DFT results

BC8 Ge(1 1 0) slab, H-capped slab of thickness 9.7 Å
functional: LDA
remark: doubtful: the gap is so narrow that the bands may be crossed or inverted
calculated direct band gap: 0.074 eV

rhombohedral ZnCdSe2 (space group No. 160)
functional: PBEsol
calculated direct band gap: 0.601 eV
observed: ZnCdSe2 (alloy, F-43m): band gap = 2.1 eV (experimental value quoted from Adachi's 2009 compilation)

zinc blende SiGe(1 1 0) slab, H-capped slab of thickness 4.0 Å
functional: LDA
calculated direct band gap: 2.186 eV

PbFCl-type SrFBr
functional: GLLB-SC
calculated direct band gap: 8.691 eV

2H-WSSe, two-dimensional crystal, 2-layer slab
functional: HSE06@PBE
calculated direct band gap: 1.723 eV
observed: WSSe (alloy, P63/mmc): optical gap = 1.77 eV (1 layer, micro-photoluminescence peak)

monoclinic YNbO4(1 0 0) slab (space group No. 4), 10.2 Å thick film
functional: PBEsol
calculated direct band gap: 2.764 eV
observed: bulk YNbO4 (C2/c): optical gap = 4.3 eV (luminescence excitation spectrum)

InS (space group P63/mmc), sheet, 1 layer
functional: HSE06@PBE
calculated direct band gap: 2.795 eV
observed: bulk InS (orthorhombic, Pnnm): smallest direct gap = 2.58 eV (single crystal, 10 K, optical absorption)

orthorhombic InGaS2(1 0 0) slab (space group No. 31), 7.5 Å thick film
functional: PBEsol
calculated direct band gap: 1.451 eV